DFT results

AlVO4 (1 1 0) surface (Cmcm), t_film = 9.1 Å
functional: WC
VBM depth below vacuum: 7.79 eV

In2BP3 (1 0 0) surface (I-4m2), t_film = 3.7 Å
functional: mTASK
VBM depth below vacuum: 4.58 eV

In2B2PAs3 (0 1 0) surface (Cm), t_film = 9.3 Å
functional: GGA-PBEsol
VBM depth below vacuum: 4.40 eV

cotunnite HfO2 (0 1 0) surface (Pnma), t_film = 6.6 Å
functional: r²SCAN
VBM depth below vacuum: 8.21 eV

BiNbO4 (Cmc21), (110) surface, 11.3 Å film
functional: MS2
VBM depth below vacuum: 6.54 eV

Ba2MgS2I2 (1 0 0) surface (I4/mmm), t_film = 7.4 Å
functional: GGA-PBEsol
VBM depth below vacuum: 4.18 eV

Na3Tl2Br5 (1 0 0) surface (C2/m), t_film = 6.3 Å
functional: HSE
VBM depth below vacuum: 6.92 eV

LiZnCl3 (Cmc21), nanosheet, 3 ML
functional: HSE03
VBM depth below vacuum: 8.56 eV

AgInSe2, (11-20) thin film, ~9 Å thick, indexed on the ordered crystal's axes
functional: HISS
remark: doubtful: this k-mesh is coarse for a metal
VBM depth below vacuum: 6.31 eV

Cu2MoSe4 (I-42m), nanosheet, 3 ML
functional: optPBE-vdW
VBM depth below vacuum: 5.42 eV

SrB2C2 (1 0 1) surface (I4/mcm), t_film = 8.9 Å
functional: LAK
VBM depth below vacuum: 3.66 eV

InAlSbAs (11-20) surface (P3m1), t_film = 4.3 Å
functional: N12
VBM depth below vacuum: 5.03 eV

Mg2CdZn2S5 (I-4m2), (100) surface, 5.9 Å film
functional: HSE
VBM depth below vacuum: 6.61 eV

K2Li2HfSe4 (0 1 0) surface (C2/m), t_film = 8.0 Å
functional: HSE
VBM depth below vacuum: 4.88 eV

K2NiF4-type Ca2SiO4 (1 0 0) surface, t_film = 8.9 Å
functional: PBEsol+D3(BJ)
VBM depth below vacuum: 4.08 eV

InAl3N2P2 (P3m1), (11-20) surface, 5.3 Å film
functional: HSEsol
VBM depth below vacuum: 5.64 eV

ZrSe2 (R-3m), sheet, 1 layer
functional: HSE06+D3
VBM depth below vacuum: 6.18 eV
expt.: ZrSe2 (P-3m1): ionisation energy = 6.12 eV (single crystal, (001) face, photoemission)

SnGeSSe (Pmmn), (100) surface, 4.0 Å film
functional: r²SCAN
VBM depth below vacuum: 5.03 eV

Bi2STeI2 (Pm), nanosheet, 3 ML
functional: HISS+SOC
remark: doubtful
VBM depth below vacuum: 6.69 eV

Ga4GeSb2Te (I-42m), (100) surface, 6.0 Å film
functional: LDA
VBM depth below vacuum: 4.78 eV

KBH4 (0 0 1) surface (P42/nmc), t_film = 9.8 Å
functional: GGA-PBEsol
VBM depth below vacuum: 6.60 eV

Mo2SSeTe2, nanosheet
functional: HSE
remark: doubtful
VBM depth below vacuum: 5.53 eV

GaAlN2 (Pca21), (100) surface, 13.6 Å film
functional: r²SCAN
VBM depth below vacuum: 5.84 eV

Rb2PbO3 (1 0 0) surface (Pnma), t_film = 9.1 Å
functional: GGA-PBEsol
VBM depth below vacuum: 4.14 eV